Simulation summary

Calculations on zinc-blende Si0.5Ge0.5 with PET-OMAD-S (machine-learned potential) yield a volume of 21 Å³ per atom. With PBE+D3, we obtain for BiSbTe3 (space group P2/m, no. 10) a volume of 35 Å³ per atom. Calculations on Cd2V2O7 (cadmium pyrovanadate) (space group C2/m, no. 12) with PET-OMat-S (machine-learned potential) yield a volume of 15 Å³ per atom. In experiments on Cd2V2O7 (P-1), the volume is 12.79 Å³/atom (296 K, diffraction). Calculations on ordered Zr0.5Ti0.5N (space group Pmmn, no. 59) with PBE yield a volume of 11 Å³ per atom.